Calculated properties

* ZrFe$_{3}$Co$_{3}$Ga$_{6}$ (space group P-1): DFT (r2SCAN) volume 13.6 Å³ per atom
* Hf6Rh7Ga16 (space group Fm-3m): DFT (r2SCAN) volume 15.8 Å³ per atom
* BaMg$_{2}$O$_{3}$ (space group Immm): DFT (r2SCAN) volume 13.2 Å³ per atom
* skutterudite rhodium triarsenide: DFT (r2SCAN) volume 19.2 Å³ per atom [lab value: volume 18.86 Å³/atom (diffraction)]
* SrAlSiN3 (space group P21): HSE06+D3 volume 11.8 Å³ per atom
* Rb$_{3}$AgNb$_{4}$(PO$_{4}$)$_{8}$ (space group P1): hybrid DFT (HSE06) volume 16.6 Å³ per atom
* Mg$_{4}$Rh$_{3}$Zn (space group I4/mmm): DFT (r2SCAN) volume 15.1 Å³ per atom
* ZnMnGeO$_{4}$ (space group Pnma): r2SCANh volume 11.6 Å³ per atom
* delafossite silver aluminate (space group R-3m): hybrid DFT (HSE06) volume 11.0 Å³ per atom [lab value: AgAlO2 (P63/mmc): volume 11.09 Å³/atom (diffraction)]
* SrNiGe$_{2}$ (space group Cmcm): DFT (r2SCAN) volume 19.7 Å³ per atom
* Pr3HoO6 (space group R-3): DFT (r2SCAN) volume 16.9 Å³ per atom
* ordered In$_{0.5}$Al$_{0.5}$Se (space group I4/mcm): r2SCAN+rVV10 volume 25.1 Å³ per atom